First-principles data

(110)-oriented ordered Ga0.5Al0.5As surface [Pmn21], 7.2 Å film by PBEsol -> calculated VBM–CBM gap 0.6 eV
Ga2BAl3As6 [P31m] by mBJ -> calculated VBM–CBM gap 1.4 eV
ordered Zr0.5Ti0.5PCl [Pm], sheet, 1 layer by HSE06 -> calculated VBM–CBM gap 2.5 eV
Pb3ZrHfSnO9 [Pm] by HSE06@PBE -> calculated VBM–CBM gap 3.8 eV
LiInO2 [I41/amd] by PBEsol -> calculated VBM–CBM gap 1.9 eV; vs lab value: optical gap 4.0 eV (from a Tauc plot, at an unstated temperature, by diffuse reflectance, on a powder)
Bi3SbI12 [R3] by HSE06 -> calculated VBM–CBM gap 2.8 eV
ZrPtNiSi2 [F222] by WC -> calculated VBM–CBM gap 0.0 eV
(010)-oriented ordered Sn0.5Si0.5O2 surface [Cmmm], 6.4 Å film by PBE -> calculated VBM–CBM gap 1.8 eV
Cs2O [R-3m], (11-20) surface, 6.4 Å film by HSE06@PBE -> calculated VBM–CBM gap 1.9 eV; vs lab value: Cs2O (R-3m): band gap 2.0 eV (n-type)
ordered Cd0.25Zn0.75O [P3m1] by r²SCAN -> calculated VBM–CBM gap 0.6 eV; vs lab value: Cd0.25Zn0.75O (alloy, P63mc): band gap 2.46 eV (film, near-band-edge luminescence)
MoW2O9 [Cmmm] by HSE03 -> calculated VBM–CBM gap 1.0 eV
zinc-blende ZnSe [F-43m] by HSE06 -> calculated VBM–CBM gap 2.5 eV; vs lab value: band gap 2.6 eV (0 K)